Compound, Space group, System, Functional, Remark, Result, experiment
Br2 Cd1, P3m1, -, DD-RSH-CAM, -, calculated smallest direct gap 5.325 eV, Br2 Cd1 (R-3m): band gap 4.47 eV
K2Na2TiTe4, C222, -, r2SCAN, -, volume 40.8 Å³/atom, -
Cu8 Ni1 Ru3, P-3m1, -, PET-OMat-S (machine-learned potential), -, elastic constant C44 55.43 GPa; Poisson's ratio (Hill average) 0.328; longitudinal speed of sound in a polycrystal 5.166 km/s; transverse speed of sound in a polycrystal 2.616 km/s; elastic Debye temperature 378.0 K, -
Cl5 Cs2 Ga1, I4mm, at the lattice parameters of Cs2InCl5, r2SCAN, -, lowest optical phonon at the zone centre (negative if imaginary) 27.46 cm⁻¹; mean electronic relative permittivity 2.397; long-wavelength refractive index (mean over directions) 1.548; birefringence (extraordinary less ordinary index) -0.037, -
Ac1 Cs2 La1 Se4, P2/m, -, r2SCAN+SOC, -, calculated band gap 2.50 eV, -
Al6 Cd2 W3 Zn1, Fmmm, -, r2SCAN, -, density 8.849 g/cm³; mean distance to the nearest neighbour 2.705 Å; lattice constant a 5.498 Å; lattice constant b 8.320 Å; lattice constant c 16.47 Å; mean distance from Zn to its 12 nearest neighbours 2.789 Å, -
titanite-type CaGe2O5, C2/c, -, SevenNet-0 (machine-learned potential), without LO-TO splitting, top optical phonon 804 cm-1, -
Al4 Mo2 Y1, I4/mmm, -, PBEsol+DMFT, -, largest lasting moment of a d shell in the paramagnet 0.143 μB; largest instantaneous moment of a d shell 1.753 μB; mass enhancement of the quasiparticles 1.109, -
bct In, -, +1% uniaxial strain parallel to [001], PBEsol, -, "density of states within about 0.2 eV of the Fermi level 0.426 states/eV per atom; mean Fermi velocity 15.46 10⁵ m/s; Drude plasma energy (mean over directions) 10.51 eV; Drude plasma energy (in the basal plane) 10.39 eV; Drude plasma energy (along c) 10.73 eV; resistivity times mean free path, ρλ (mean over directions) 7.306 10⁻¹⁶ Ω m²", unstrained In (I4/mmm): plasma energy 10.9 eV (unrestricted Drude plus two-Lorentz fit)
Au2 Br4 Cs3 Rb3, C2/m, -, PBEsol, -, volume 43.2 Å³/atom, -
As1 Ga1 In4 P4, I-4m2, -, r2SCAN, -, energy of formation -0.38 eV/atom, -
MgHg4S5, I-4m2, -, r2SCAN+D3(BJ), -, volume 24.9 Å³/atom, -
Au2 Ga1 In1 Se2 Te2, C2, -, PBEsol, -, volume 28.3 Å³/atom, -
Ge1 I1 O6 Rb1, P312, -, PBEsol+D3(BJ), -, volume 15.3 Å³/atom, -
Li1 P1 S1 Se1, Pm, -, PBEsol, -, shear modulus (Hill average) 24.88 GPa; Young's modulus (Hill average) 60.71 GPa; Poisson's ratio (Hill average) 0.220; longitudinal speed of sound in a polycrystal 4.540 km/s; transverse speed of sound in a polycrystal 2.720 km/s; elastic Debye temperature 339.5 K, -
hexagonal delafossite YCuO2, -, +0.5% (0001) biaxial strain, HSE06, -, calculated band gap 3.93 eV, unstrained YCuO2 (phase not stated): optical gap 3.5 eV